Within r2SCAN+SOC, Pd3PtZnCd (space group I4/mmm) is found to have a cell volume per atom of 15.3 Å³/atom. Within HSE06 hybrid DFT, CoPtNi3Al3 (space group Amm2) is found to have a cell volume per atom of 11.9 Å³/atom. Within SOGGA, K4NaLiB2P4 (space group Cm) is found to have a cell volume per atom of 24.9 Å³/atom. Within WC, PdAg2 (space group I4/mmm) is found to have a cell volume per atom of 16.0 Å³/atom. Rh2NiAl (space group Fm-3m) was studied in PET-OMat-S (machine-learned potential), where its cell volume per atom equals 13.1 Å³/atom. Pd5Zn (space group P4/mmm) was studied in MACE-MPA-0 (machine-learned potential), where its cell volume per atom equals 15.1 Å³/atom. hexagonal CsVCl3 was studied in PET-OMat-S+D3(BJ) (machine-learned potential) (remark: not the ground state), where its cell volume per atom equals 27.5 Å³/atom. Experimentally, it has a volume of 26.79 Å³/atom (diffraction). Within r2SCAN+D3(BJ), Sb3AsSe6 (space group P21/m) is found to have a cell volume per atom of 27.9 Å³/atom.